{"formula": "C₁₀H₁₆Cl₂N₄", "sg": "No. 15", "xc": "r²SCAN+rVV10", "shear modulus of elasticity [GPa]": 6.0, "elastic modulus [GPa]": 15.8, "Poisson ratio (ν)": 0.32, "D_calc [g/cm3]": 1.44, "hydrostatic bulk modulus [GPa]": 13.5, "Ranganathan–Ostoja-Starzewski anisotropy index": 2.9}
{"formula": "nordenskiöldine (CaSn(BO₃)₂)", "observed": "density = 4.2 g/cm³ (nordenskiöldine)", "xc": "r2SCAN", "shear modulus of elasticity [GPa]": 64.2, "elastic modulus [GPa]": 165, "Poisson ratio (ν)": 0.29, "D_calc [g/cm3]": 4.17, "hydrostatic bulk modulus [GPa]": 122, "Ranganathan–Ostoja-Starzewski anisotropy index": 1.2}
{"formula": "LaFeSn", "sg": "No. 129", "xc": "r2SCAN", "shear modulus of elasticity [GPa]": 30.5, "elastic modulus [GPa]": 78.4, "Poisson ratio (ν)": 0.29, "D_calc [g/cm3]": 6.80, "hydrostatic bulk modulus [GPa]": 60.9, "Ranganathan–Ostoja-Starzewski anisotropy index": 0.58}
{"formula": "Y₃Mg₇", "sg": "No. 12", "xc": "r2SCAN", "shear modulus of elasticity [GPa]": 22.5, "elastic modulus [GPa]": 57.1, "Poisson ratio (ν)": 0.27, "D_calc [g/cm3]": 2.83, "hydrostatic bulk modulus [GPa]": 41.6, "Ranganathan–Ostoja-Starzewski anisotropy index": 3.8}
{"formula": "La₅Mg₈Sn₈", "sg": "No. 12", "xc": "r2SCAN", "shear modulus of elasticity [GPa]": 35.1, "elastic modulus [GPa]": 85.9, "Poisson ratio (ν)": 0.22, "D_calc [g/cm3]": 5.13, "hydrostatic bulk modulus [GPa]": 51.8, "Ranganathan–Ostoja-Starzewski anisotropy index": 0.29}
{"formula": "Rb3Mn2Cl7", "sg": "I4/mmm", "observed": "density = 3.06 g/cm³ (Sr3Ti2O7 type, X-ray density)", "xc": "r²SCAN+U+rVV10", "shear modulus of elasticity [GPa]": 12.8, "elastic modulus [GPa]": 33.4, "Poisson ratio (ν)": 0.31, "D_calc [g/cm3]": 3.10, "hydrostatic bulk modulus [GPa]": 29.0, "Ranganathan–Ostoja-Starzewski anisotropy index": 0.88}
{"formula": "ScZrPt₂Sn₂", "sg": "No. 160", "xc": "r2SCAN", "shear modulus of elasticity [GPa]": 52.0, "elastic modulus [GPa]": 138, "Poisson ratio (ν)": 0.32, "D_calc [g/cm3]": 9.76, "hydrostatic bulk modulus [GPa]": 131, "Ranganathan–Ostoja-Starzewski anisotropy index": 0.01}
{"formula": "Ca₄LaSe₅", "sg": "No. 139", "xc": "r²SCAN+rVV10", "shear modulus of elasticity [GPa]": 37.4, "elastic modulus [GPa]": 92.4, "Poisson ratio (ν)": 0.24, "D_calc [g/cm3]": 4.37, "hydrostatic bulk modulus [GPa]": 58.2, "Ranganathan–Ostoja-Starzewski anisotropy index": 0.76}
{"formula": "NH₄Li(NH₃)₄PNH₂S₃·NH₃", "sg": "No. 2", "xc": "r²SCAN+rVV10", "shear modulus of elasticity [GPa]": 7.4, "elastic modulus [GPa]": 19.1, "Poisson ratio (ν)": 0.29, "D_calc [g/cm3]": 1.36, "hydrostatic bulk modulus [GPa]": 14.5, "Ranganathan–Ostoja-Starzewski anisotropy index": 1.3}
{"formula": "BaSrCa₂In₄", "sg": "No. 166", "xc": "r2SCAN", "shear modulus of elasticity [GPa]": 17.9, "elastic modulus [GPa]": 45.2, "Poisson ratio (ν)": 0.26, "D_calc [g/cm3]": 4.93, "hydrostatic bulk modulus [GPa]": 32.1, "Ranganathan–Ostoja-Starzewski anisotropy index": 0.98}
{"formula": "GaAl3", "sg": "Pmmm", "xc": "r2SCAN", "shear modulus of elasticity [GPa]": 24.9, "elastic modulus [GPa]": 67.9, "Poisson ratio (ν)": 0.36, "D_calc [g/cm3]": 3.87, "hydrostatic bulk modulus [GPa]": 83.2, "Ranganathan–Ostoja-Starzewski anisotropy index": 0.34}
{"formula": "NpZr3N6", "sg": "R-3", "xc": "r2SCAN", "shear modulus of elasticity [GPa]": 84.3, "elastic modulus [GPa]": 223, "Poisson ratio (ν)": 0.32, "D_calc [g/cm3]": 7.36, "hydrostatic bulk modulus [GPa]": 211, "Ranganathan–Ostoja-Starzewski anisotropy index": 0.37}
{"formula": "CuAsTe₃", "sg": "No. 36", "xc": "r²SCAN+rVV10", "shear modulus of elasticity [GPa]": 13.2, "elastic modulus [GPa]": 36.5, "Poisson ratio (ν)": 0.38, "D_calc [g/cm3]": 6.22, "hydrostatic bulk modulus [GPa]": 51.1, "Ranganathan–Ostoja-Starzewski anisotropy index": 3.1}
{"formula": "MnSnSe3", "sg": "P21/m", "xc": "r²SCAN+rVV10", "shear modulus of elasticity [GPa]": 17.9, "elastic modulus [GPa]": 46.2, "Poisson ratio (ν)": 0.29, "D_calc [g/cm3]": 5.73, "hydrostatic bulk modulus [GPa]": 32.6, "Ranganathan–Ostoja-Starzewski anisotropy index": 3.2}
{"formula": "RbYbBr3", "sg": "Pnma", "xc": "r²SCAN+rVV10", "shear modulus of elasticity [GPa]": 10.8, "elastic modulus [GPa]": 28.0, "Poisson ratio (ν)": 0.30, "D_calc [g/cm3]": 4.87, "hydrostatic bulk modulus [GPa]": 22.7, "Ranganathan–Ostoja-Starzewski anisotropy index": 0.80}
{"formula": "Ca₃Mg₂Zn₂", "sg": "No. 12", "xc": "r2SCAN", "shear modulus of elasticity [GPa]": 14.7, "elastic modulus [GPa]": 38.2, "Poisson ratio (ν)": 0.30, "D_calc [g/cm3]": 2.63, "hydrostatic bulk modulus [GPa]": 31.8, "Ranganathan–Ostoja-Starzewski anisotropy index": 2.3}
{"formula": "YV6Ge6", "sg": "P6/mmm", "xc": "r2SCAN", "shear modulus of elasticity [GPa]": 110, "elastic modulus [GPa]": 268, "Poisson ratio (ν)": 0.21, "D_calc [g/cm3]": 6.92, "hydrostatic bulk modulus [GPa]": 156, "Ranganathan–Ostoja-Starzewski anisotropy index": 0.01}
{"formula": "BaGa₃Ge", "sg": "No. 107", "xc": "r2SCAN", "shear modulus of elasticity [GPa]": 32.5, "elastic modulus [GPa]": 81.3, "Poisson ratio (ν)": 0.25, "D_calc [g/cm3]": 6.14, "hydrostatic bulk modulus [GPa]": 54.1, "Ranganathan–Ostoja-Starzewski anisotropy index": 1.0}
{"formula": "Ti₄GeC₂P", "sg": "No. 187", "xc": "r2SCAN", "shear modulus of elasticity [GPa]": 124, "elastic modulus [GPa]": 301, "Poisson ratio (ν)": 0.22, "D_calc [g/cm3]": 5.11, "hydrostatic bulk modulus [GPa]": 177, "Ranganathan–Ostoja-Starzewski anisotropy index": 0.09}
{"formula": "CrRhPt", "sg": "No. 12", "xc": "r2SCAN", "shear modulus of elasticity [GPa]": 129, "elastic modulus [GPa]": 324, "Poisson ratio (ν)": 0.26, "D_calc [g/cm3]": 13.9, "hydrostatic bulk modulus [GPa]": 221, "Ranganathan–Ostoja-Starzewski anisotropy index": 0.38}
{"formula": "NiZnGa₂", "sg": "No. 63", "xc": "r2SCAN", "shear modulus of elasticity [GPa]": 46.4, "elastic modulus [GPa]": 121, "Poisson ratio (ν)": 0.31, "D_calc [g/cm3]": 7.81, "hydrostatic bulk modulus [GPa]": 97.0, "Ranganathan–Ostoja-Starzewski anisotropy index": 2.8}
{"formula": "Hf₂PtSi₂", "sg": "No. 127", "xc": "r2SCAN", "shear modulus of elasticity [GPa]": 97.7, "elastic modulus [GPa]": 249, "Poisson ratio (ν)": 0.28, "D_calc [g/cm3]": 12.4, "hydrostatic bulk modulus [GPa]": 185, "Ranganathan–Ostoja-Starzewski anisotropy index": 0.33}
{"formula": "PdBe5", "sg": "F-43m", "observed": "PdBe5 (phase not stated): density = 4.67 g/cm³ (X-ray density)", "xc": "r2SCAN", "shear modulus of elasticity [GPa]": 142, "elastic modulus [GPa]": 325, "Poisson ratio (ν)": 0.14, "D_calc [g/cm3]": 4.72, "hydrostatic bulk modulus [GPa]": 152, "Ranganathan–Ostoja-Starzewski anisotropy index": 0.02}
{"formula": "Ti₄CoCu", "sg": "No. 123", "xc": "r2SCAN", "shear modulus of elasticity [GPa]": 69.0, "elastic modulus [GPa]": 177, "Poisson ratio (ν)": 0.29, "D_calc [g/cm3]": 5.87, "hydrostatic bulk modulus [GPa]": 137, "Ranganathan–Ostoja-Starzewski anisotropy index": 0.49}
{"formula": "CaZnOS", "sg": "No. 36", "observed": "CaZnOS (hexagonal, P63mc): density = 3.66 g/cm³ (calculated from lattice parameters)", "xc": "r2SCAN", "shear modulus of elasticity [GPa]": 38.5, "elastic modulus [GPa]": 99.1, "Poisson ratio (ν)": 0.29, "D_calc [g/cm3]": 3.62, "hydrostatic bulk modulus [GPa]": 77.5, "Ranganathan–Ostoja-Starzewski anisotropy index": 0.27}
{"formula": "Zr₃NiIr₂ZnIn₂", "sg": "No. 38", "xc": "r2SCAN", "shear modulus of elasticity [GPa]": 58.5, "elastic modulus [GPa]": 156, "Poisson ratio (ν)": 0.33, "D_calc [g/cm3]": 10.5, "hydrostatic bulk modulus [GPa]": 149, "Ranganathan–Ostoja-Starzewski anisotropy index": 1.5}
{"formula": "CuInHfTe₂Se", "sg": "No. 63", "xc": "r²SCAN+rVV10", "shear modulus of elasticity [GPa]": 28.3, "elastic modulus [GPa]": 68.9, "Poisson ratio (ν)": 0.22, "D_calc [g/cm3]": 7.60, "hydrostatic bulk modulus [GPa]": 40.0, "Ranganathan–Ostoja-Starzewski anisotropy index": 0.48}
{"formula": "epsilon-ZrH2", "sg": "I4/mmm", "observed": "density = 5.74 g/cm³, bulk modulus = 125 GPa", "xc": "r2SCAN", "shear modulus of elasticity [GPa]": 26.8, "elastic modulus [GPa]": 75.5, "Poisson ratio (ν)": 0.41, "D_calc [g/cm3]": 5.64, "hydrostatic bulk modulus [GPa]": 137, "Ranganathan–Ostoja-Starzewski anisotropy index": 4.2}
{"formula": "C11H15NO2", "sg": "P21", "xc": "r²SCAN+rVV10", "shear modulus of elasticity [GPa]": 5.8, "elastic modulus [GPa]": 15.3, "Poisson ratio (ν)": 0.32, "D_calc [g/cm3]": 1.35, "hydrostatic bulk modulus [GPa]": 13.7, "Ranganathan–Ostoja-Starzewski anisotropy index": 3.5}
{"formula": "Fe₃IrAl₄", "sg": "No. 47", "xc": "r2SCAN", "shear modulus of elasticity [GPa]": 75.3, "elastic modulus [GPa]": 191, "Poisson ratio (ν)": 0.27, "D_calc [g/cm3]": 7.58, "hydrostatic bulk modulus [GPa]": 131, "Ranganathan–Ostoja-Starzewski anisotropy index": 3.1}
{"formula": "Ba₂MnSe₃", "sg": "No. 62", "xc": "r²SCAN+rVV10", "shear modulus of elasticity [GPa]": 23.7, "elastic modulus [GPa]": 59.9, "Poisson ratio (ν)": 0.26, "D_calc [g/cm3]": 5.22, "hydrostatic bulk modulus [GPa]": 42.0, "Ranganathan–Ostoja-Starzewski anisotropy index": 0.19}
{"formula": "AgCrSe₂", "sg": "No. 166", "observed": "AgCrSe2 (R3m): bulk modulus = 57.8 GPa (roughly, at room temperature, from ultrasonic speeds of sound)", "xc": "r2SCAN", "shear modulus of elasticity [GPa]": 15.7, "elastic modulus [GPa]": 43.4, "Poisson ratio (ν)": 0.38, "D_calc [g/cm3]": 5.78, "hydrostatic bulk modulus [GPa]": 56.9, "Ranganathan–Ostoja-Starzewski anisotropy index": 18}